First-principles data

GGA-PBEsol gives Co4VZrSi4 [C2/m] (on the lattice of Co4HfZrSi4) a nearest-neighbor distance averaged over all atoms of 2.338 Å and an average distance from the V site to its 16 nearest neighbors of 2.933 Å. GGA-PBE predicts that As$_{4}$KMn$_{4}$Rb [Cmmm] has a lattice parameter a of 5.645 Å, a lattice parameter b of 14.41 Å and a lattice constant c of 5.644 Å. GGA-PBE gives B2 W$_{0.5}$Mo$_{0.5}$ (-0.75% (001) biaxial strain) a lowest ω$_{opt}$(Γ) (< 0 if imaginary) of 185.8 1/cm. PET-OMAD-S+D3(BJ) (machine-learned potential) gives In3Ga5Se6S2 [P3m1] (+1% biaxial strain in the (0001) plane) an average volume per atom of 24 Å^3/atom. vdW-DF2 gives Ni$_{2}$O$_{4}$Zn [Fd$\bar{3}$m] (+2% (111) biaxial strain) a density of states N(E) averaged over approximately E$_{F}$ ± 0.4 eV of 0.492 states/eV per atom, a spin polarisation in the vicinity of the Fermi level of 93.53 % and a largest atomic spin magnetic moment of 0.917 Bohr magnetons. r²SCAN gives ZrWNi [Imma] (spins alternating (001) planes) a calculated energy band gap of 0.0 eV. Experiment gives unstrained CdSnO3 (Pnma) a band gap of 3.0 eV (powder). GGA-PBE predicts that CdSnO3 [R32] (+0.8% biaxial strain in the (11-20) plane) has a calculated energy band gap of 0.5 eV. PET-MAD-S 1.6 (machine-learned potential) gives Si5GeN8 [Pm] an average volume per atom of 11 Å^3/atom. In experiments on NiP2 (C2/c), the formation enthalpy is -40 kcal/mol, or -0.578 eV/atom (298 K). GGA-PBEsol predicts that monoclinic NiP2 [C2/c] has an E$_{form}$ of -0.4 eV atom⁻¹. PET-OMat-S (machine-learned potential) gives ordered Ga$_{0.5}$Al$_{0.5}$N [R3m] a lowest ω$_{opt}$(Γ) (< 0 if imaginary) of 179.0 1/cm. WC predicts that VPt3 [Pm-3m] (-1% biaxial strain in the (111) plane) (remark: doubtful) has a Fermi-surface average of v$_{F}$ of 2.585 10⁵ m/s. MACE-MPA-0 (machine-learned potential) predicts that Cu$_{7}$Zn [P2/m] (ε_[100] = -1%, uniaxial) has an average volume per atom of 12 Å^3/atom.